{"compound": "Ca2MnSbO6", "space_group": "P21/m, #11", "method": "r2SCAN+U", "largest atomic moment [μB]": 3.40, "magnetisation [T]": 0.00, "lead of parallel spins over the best other order [meV per magnetic atom]": -2}
{"compound": "Bi2O2(SO3)", "space_group": "Aem2, #39", "method": "HSE06", "calculated band gap [eV]": 4.0}
{"compound": "Cu2Mn3TiS8 (copper manganese titanium sulfide)", "space_group": "R-3m, #166", "method": "r²SCAN", "bulk modulus [GPa]": 88}
{"compound": "NiSi2 (nickel silicide)", "space_group": "Fm-3m, #225", "method": "r²SCAN", "resistivity at 300 K of a square wire 8 nm wide in r2SCAN, with any correction for spin-orbit coupling [μΩ cm]": 23.1, "Drude lifetime of the electrons at 300 K in r2SCAN, with any correction for spin-orbit coupling [fs]": 14.6, "phonon-limited resistivity at 77 K by Ziman's formula in r2SCAN, with any correction for spin-orbit coupling [μΩ cm]": 1.43, "plasma energy in r2SCAN, with any correction for spin-orbit coupling [eV]": 5.36, "rise of the phonon-limited resistivity with temperature at 300 K in r2SCAN, with any correction for spin-orbit coupling [% per K]": 0.391, "ratio of the highest to the lowest resistivity by direction in r2SCAN, with any correction for spin-orbit coupling": 1.00}
{"compound": "YBO3", "space_group": "Cmcm, #63", "method": "r²SCAN", "volume [Å³/atom]": 11, "lab value": "volume 10.89 Å³/atom (diffraction)"}
{"compound": "Sb3Te2S2", "space_group": "C2/m, #12", "method": "r2SCAN+rVV10", "volume [Å³/atom]": 29}
{"compound": "intermetallic Hf6Rh7Ga16", "space_group": "Fm-3m, #225", "system": "(100) surface plane", "method": "r²SCAN", "surface energy [J/m2]": 1.6}
{"compound": "intermetallic TiNi3Al2", "space_group": "P-3m1, #164", "method": "r²SCAN", "shear modulus [GPa]": 78, "Young's modulus [GPa]": 205}
{"compound": "Hf2Se3", "space_group": "Cc", "system": "(010) surface", "method": "r²SCAN", "work function [eV]": 4.3}
{"compound": "Cd2O(OH)2", "space_group": "P-3m1", "method": "r2SCAN+D4", "shear modulus [GPa]": 21, "Young's modulus [GPa]": 56}
{"compound": "Sr5Ti5O13", "space_group": "P-1", "system": "(001) surface", "method": "r²SCAN", "work function [eV]": 3.1}
{"compound": "NaTaN2 (sodium tantalum nitride)", "space_group": "Fd-3m, #227", "method": "r²SCAN", "calculated band gap [eV]": 0.4}